With r²SCAN, we obtain for EuCdGeSe4 in Ama2 a computed least direct gap of 0.20 eV. Experimentally, it has a band gap of 2.25 eV (orthorhombic).
With GGA-PBE, we obtain for Sr2ZnSn2OS6 in P-42_1m a computed least direct gap of 1.93 eV. As measured, it has a band gap of 3.52 eV.
Calculations on SiI4 (silicon tetraiodide) in Pa-3 with r²SCANh yield a computed least direct gap of 3.91 eV.
Calculations on Ba2V4Te3O18 in C2/c (on the r2SCAN structure) with r²SCANh yield a computed least direct gap of 4.01 eV.
With AM05, we obtain for half-Heusler HfCoSb in F-43m a computed least direct gap of 1.92 eV.
Calculations on rhombohedral silver tantalate in R3c (on the r2SCAN structure) with G₀W₀@r²SCAN yield a computed least direct gap of 3.81 eV.
With r²SCAN0, we obtain for TlInP2Se6 in P-1 (on the r2SCAN+rVV10 structure) a computed least direct gap of 3.22 eV.
Calculations on NbI5 in P-1 with r²SCANh yield a computed least direct gap of 1.66 eV.
Calculations on bowieite (rhodium(III) sulfide) (on the r2SCAN structure) with DD-RSH-CAM with spin-orbit coupling yield a computed least direct gap of 0.98 eV. In experiments on it, the band gap is 0.8 eV (orthorhombic, thermal gap).
With r²SCANh, we obtain for X2-YSO a computed least direct gap of 6.31 eV. Experiment gives it an optical gap of 6.69 eV (8 K).
Calculations on RuSe2 in Pa-3 (on the r2SCAN structure) with GLLB-SC yield a computed least direct gap of 1.52 eV.
With vdW-DF-cx, we obtain for orthorhombic lanthanum indate a computed least direct gap of 2.92 eV.
Calculations on rhombohedral Bi2Te3 in R-3m with HSEsol yield a computed least direct gap of 0.74 eV. In experiments on Bi2Te3 (R-3m), the smallest direct gap is 0.18 eV.
Calculations on Nd10OSe14 in I41/acd (on the r2SCAN+rVV10 structure) with G₀W₀@HSE06 (remark: 4f levels left out) yield a computed least direct gap of 2.81 eV.
Calculations on K2AgVS4 in Fddd with r²SCAN0 yield a computed least direct gap of 3.39 eV.
Calculations on wolframite indium tantalate in P2/c (on the r2SCAN structure) with G₀W₀@r²SCAN yield a computed least direct gap of 5.92 eV.
Calculations on Pb3BiV3O12 in Cc with BLYP yield a computed least direct gap of 2.75 eV.
Calculations on Dy3Ga5O12 garnet with PBE+D3 (remark: 4f levels left out) yield a computed least direct gap of 3.43 eV.
With HSEsol, we obtain for BaSO4 (barium sulfate) in Pnma a computed least direct gap of 8.25 eV.
Calculations on spinel iron orthogermanate with B3LYP yield a computed least direct gap of 2.45 eV. Experimentally, it has an optical gap of 2.3 eV (spinel, single crystal, approximate, optical absorption edge).
Calculations on reedmergnerite (NaSi3BO8) with LDA yield a computed least direct gap of 5.41 eV.
Calculations on HgIn2Te4 in I-42m with HSEsol yield a computed least direct gap of 1.17 eV. When HgIn2Te4 (I-42m) is measured, the band gap is 0.9 eV (defect stannite, single crystal, 300 K, direct, E perpendicular to c, electroreflectance).
Calculations on orthorhombic silicon phosphide (on the r2SCAN+rVV10 structure) with an optimally tuned hybrid yield a computed least direct gap of 2.10 eV. As measured, it has a band gap of 1.71 eV.
Calculations on ZnSc2S4 in Fd-3m (on the r2SCAN structure) with HISS yield a computed least direct gap of 2.07 eV. Experiment gives ZnSc2S4 (Fd-3m) an optical gap of 2.1 eV (at 300 K, by optical measurement).